| crystal | symmetry | case | theory | remark | volume per atom [A^3/atom] | expt. |
|---|---|---|---|---|---|---|
| GeSiO4 | C2221 | - | MACE-MPA-0 (machine-learned potential) | - | 15.7 | - |
| Ga2AlAs3 | P3m1 | +0.8% biaxial strain in the (0001) plane | r²SCAN | - | 23.1 | - |
| HfCoNi2Si4 | Pm | at 10 GPa | PET-OMAD-S (machine-learned potential) | - | 12.2 | - |
| Si7C4Ge3 | R3m | 6 GPa | GFN1-xTB (tight binding) | - | 15.2 | - |
| In2CrO3 | Pnma | - | PBE+U | - | 14.1 | - |
| MoHfS5 | I4mm | 1 GPa | PBE | - | 34.3 | - |
| yttrium monotelluride (YTe) | P-6m2 | - | PBEsol | - | 28.2 | YTe (Fm-3m): volume 28.30 Å³/atom (diffraction) |
| Ru3IrO8 | C2/m | -1.5% biaxial strain in the (001) plane | PBEsol | - | 10.3 | - |
| NiVSi | F-43m | - | SevenNet-l3i5 (machine-learned potential) | - | 13.7 | - |
| AlGaSc2N4 | P3m1 | (0001) biaxial strain, ε = +1.6% | CHGNet 0.3.0 (machine-learned potential) | - | 13.0 | - |
| hexagonal tantalum disilicide | - | - | r2SCAN+rVV10 | - | 14.4 | volume 14.47 Å³/atom (diffraction) |
| Ni3PdSi4 | Pm | +2.4% uniaxial strain along [010] | GFN1-xTB (tight binding) | doubtful: it relaxed to a cell whose proportions differ from the given one's by over 8% | 14.5 | - |